Simulation summary

Crystal  Symmetry  Functional  Result  expt.
Nb$_{2}$SiTe$_{4}$  P2$_{1}$/c  r2SCAN+rVV10  pressure derivative of the band gap -17.3 meV/GPa; computed dE_g/d ln V 0.53 eV; computed logarithmic volume derivative of the minimum direct bandgap -0.34 eV; incompressibility K 30.5 GPa  -
KDyMnSe$_{3}$  Cmcm  r2SCAN+rVV10  centre of gravity of the occupied Se 4p states with respect to the top of the valence band -2.06 eV  -
CsRb$_{2}$Au$_{3}$Sb$_{2}$  R$\bar{3}$m  r2SCAN+rVV10  E$_{hull}$ 0.0 meV per atom; cohesive energy of the solid 2.97 eV per atom; density 7.14 g/cm3; spin-orbit-corrected formation energy per atom -0.527 eV per atom  -
LaNi2SbN  Cmcm  r2SCAN  G-modulus 54.3 GPa; Young's modulus E 143 GPa; negative ratio of transverse to axial strain 0.31; density 7.99 g/cm3; incompressibility K 126 GPa; universal elastic anisotropy index 0.26  -
double perovskite Ba$_{2}$YReO$_{6}$  -  r2SCAN  number of electrons in occupied 2p states per O atom 5.0; normalized first moment of the occupied O 2p projected density of states about E$_{F}$ -4.40 eV  -
Sc$_{3}$PtGa$_{2}$Al$_{3}$  P$\bar{6}$2m  r2SCAN  worst-axis resistivity scaling figure of merit ρ$_{0}$ × λ 49.2 ×10⁻¹⁶ Ω m²  -
Y$_{4}$PdCu$_{3}$  Pmm2  r2SCAN  intraband plasma frequency 3.59 eV; Fermi velocity v$_{F}$ (rms) 3.93 ×10⁵ m/s; product of electrical resistivity ρ and carrier mean free path λ 16.1 ×10⁻¹⁶ Ω m²; ħω_p,min 2.81 eV; maximum plasma frequency 3.99 eV; product of bulk resistivity and mean free path (ρ$_{0λ}$) along the optimal axis 12.6 ×10⁻¹⁶ Ω m²  -
kagome Fe3Sn2  R-3m  r2SCAN  volume magnetization μ$_{0M}$ 1.04 T; spin polarization at the Fermi level -23 %  net moment = 1.26 μB/atom (roughly, at 5 K, by magnetometry, on a single crystal)